HfSnSi$_{2}$O$_{8}$ (space group I-4m2, No. 119), $\mathrm{In_{Si}}$ (site 1 of 2), 1 in every 6 substituted by PBEsol → calculated largest energy gap near the Fermi level 2.436 eV, calculated energy of the lowest unoccupied state relative to the highest occupied state 0.000 eV
ordered In$_{0.5}$Ga$_{0.5}$S (space group Pmn2$_{1}$, No. 31) by HSE06@PBE (remark: doubtful) → calculated largest energy gap near the Fermi level 2.203 eV, calculated energy of the lowest unoccupied state relative to the highest occupied state 2.203 eV
Sc5Al2N7 (space group C2/m) by HSE06 → calculated largest energy gap near the Fermi level 1.432 eV, calculated energy of the lowest unoccupied state relative to the highest occupied state 1.432 eV
Ga4ScAlN6 (space group Cm) by HSE06+D3(BJ)-ATM → calculated largest energy gap near the Fermi level 3.639 eV, calculated energy of the lowest unoccupied state relative to the highest occupied state 3.639 eV
ordered Hf$_{0.25}$Ti$_{0.75}$O$_{2}$ (space group Pm, No. 6) by PBE → calculated largest energy gap near the Fermi level 2.926 eV, calculated energy of the lowest unoccupied state relative to the highest occupied state 2.926 eV
hafnium germanate (space group Cmmm, No. 65), $\mathrm{N_{O}}$ (next to 1 Ge and 2 Hf), N doping level: 6.25% by PBE → calculated largest energy gap near the Fermi level 0.613 eV, calculated energy of the lowest unoccupied state relative to the highest occupied state 0.613 eV
MnZnTe$_{2}$ (space group P-4m2, No. 115), $\mathrm{Mn_{Zn}}^{0}$, 32 atoms/cell by PBEsol → calculated largest energy gap near the Fermi level 0.885 eV, calculated energy of the lowest unoccupied state relative to the highest occupied state 0.885 eV [measured: undoped MnZnTe2 (alloy, F-43m): optical gap = 2.0 eV (UV-vis-NIR absorption edge)]
ScGe$_{2}$NbO$_{8}$ (space group I-4, No. 82), $\mathrm{Nb_{Ge}}^{0}$ (site 1 of 2), 24 atoms/cell by r2SCANh → calculated largest energy gap near the Fermi level 3.212 eV, calculated energy of the lowest unoccupied state relative to the highest occupied state 0.000 eV, total spin moment per cell 1 μB, maximum site-projected spin moment 0.445 μB
cubic perovskite strontium titanate, $\mathrm{La_{Sr}}$, La doping level: 25% by PBEsol → calculated largest energy gap near the Fermi level 2.181 eV, calculated energy of the lowest unoccupied state relative to the highest occupied state 0.000 eV [measured: undoped SrTiO3 (Pm-3m): band gap = 3.2 eV (powder, photoelectrochemical photocurrent spectrum)]
Ge2As2Te5 (space group P-3m1), neutral As vacancy, 36-atom cell by LDA → calculated largest energy gap near the Fermi level 0.271 eV, calculated energy of the lowest unoccupied state relative to the highest occupied state 0.000 eV
ordered Hf$_{0.5}$Zr$_{0.25}$Ti$_{0.25}$O$_{2}$ (space group Pm, No. 6), $\mathrm{Cl_{O}}$ (site 1 of 8), 1 in every 16 substituted by LDA → calculated largest energy gap near the Fermi level 3.044 eV, calculated energy of the lowest unoccupied state relative to the highest occupied state 0.260 eV
CdZn4O5 (space group Cm), neutral Zn vacancy (site 2 of 4), 30-atom cell by LDA (remark: doubtful: the moment doesn't fit the electron count, so bands are partly filled on this k-mesh) → calculated largest energy gap near the Fermi level 0.239 eV, calculated energy of the lowest unoccupied state relative to the highest occupied state 0.000 eV